| Formula | Space group | System | Functional | Remark | Result | measured |
|---|---|---|---|---|---|---|
| TiTaO4 | Cmmm | - | MACE-MPA-0 (machine-learned potential) | - | atomic volume 11.4 Å3/atom | - |
| orthorhombic W6Nb | Fmmm | - | PET-MAD-S 1.6 (machine-learned potential) | - | G_Hill 110.1 GPa; VRH-averaged elastic modulus E 281.8 GPa; Poisson's ratio ν_H in the Hill approximation 0.280; aggregate compressional wave velocity V_P 4.536 km s⁻¹; polycrystalline shear wave velocity 2.509 km s⁻¹; Debye temperature Θ_D from the average sound velocity 328.8 K | - |
| tetragonal Zn2AgCo | P4/mmm | +1% biaxial strain parallel to (001), zero out-of-plane strain | PET-MAD-S 1.6 (machine-learned potential) | without LO-TO splitting | highest-frequency Γ mode without LO–TO splitting 231 cm^-1 | - |
| tetragonal IrO2 | P4_2/mnm | uniaxially strained by -3% along [110] | rev-vdW-DF2 | - | electronic density of states near the Fermi level (within about 0.2 eV) 0.473 states/eV per atom | - |
| Al2O3 | R3m | - | DFT-LDA | - | atomic volume 8.8 Å3/atom | Al2O3 (R-3c): volume 8.47 Å³/atom (diffraction) |
| trigonal VAgBaF6 | P-31c | - | PBE+U | - | atomic volume 18.0 Å3/atom | - |
| 3R-WS2 | R3m | - | rVV10 | without LO-TO splitting | highest-frequency Γ mode without LO–TO splitting 412 cm^-1 | WS2 (P63/mmc): highest zone-centre phonon 438.3 cm⁻¹ (powder, 300 K, infrared reflectance) |
| tetragonal WHfCN | P4/mmm | cell parameters taken from HfNbCN | DFT (PBE) | - | electronic density of states near the Fermi level (within about 0.2 eV) 0.444 states/eV per atom; Fermi velocity averaged over the Fermi surface 6.816 10⁵ m/s | - |